- perovskite-type Rh3ScB, neutral antisite scandium on the rhodium sublattice (Sc_Rh), 40-atom supercell: rSCAN density of electronic states g(E) within roughly 0.4 eV on either side of the Fermi level 0.376 states/eV per atom
- B1 silver chloride: PW91 volume per atom 22.0 Å³ per atom [experiment: volume = 21.33 Å³/atom (diffraction)]
- orthorhombic CoKO2 in Cmme, #67, neutral potassium vacancy (V_K), 32-atom supercell: LDA (remark: doubtful) calculated HOMO-LUMO gap 0.000 eV
- tetragonal ZnBeO2(110) slab in I-42d, #122, 9.1-Å-thick slab: PBE calculated minimum direct band gap 2.754 eV
- cubic InLiCs2Br6 in Fm-3m, #225: PBE lattice constant a 11.08 Å
- hexagonal magnesium diboride: PBE density of electronic states g(E) within roughly 0.4 eV on either side of the Fermi level 0.223 states/eV per atom
- Na2ReI6, sheet: PBEsol E_vac − E_CBM 5.16 eV
- monoclinic gallium selenide in C2/m, #12, two-dimensional structure, number of layers: 2: r2SCAN E_vac − E_CBM 3.62 eV [experiment: GaSe (phase not stated): electron affinity = 3.35 eV]
- hexagonal TaVSe4 in P-6m2, #187, neutral vanadium vacancy (Vac_V), 24-atom host supercell, chemical potentials taken from the elemental phases: PBE (remark: doubtful: it includes the strain energy of another functional's geometry) ΔEf 3.74 eV
- monoclinic Mo2TiS4(010) slab in C2/m, #12, 4.7-Å-thick slab: PET-OMAD-S (machine-learned potential) surface energy 1.15 J m⁻²
- tetragonal silver gallium sulfide(110) slab, 6.1-Å-thick slab: PBEsol (remark: doubtful: it includes the strain energy of another functional's geometry) surface energy 0.43 J m⁻²
- trigonal AlHfN2 in P-3m1, #164: PBE density of electronic states g(E) within roughly 0.4 eV on either side of the Fermi level 0.229 states/eV per atom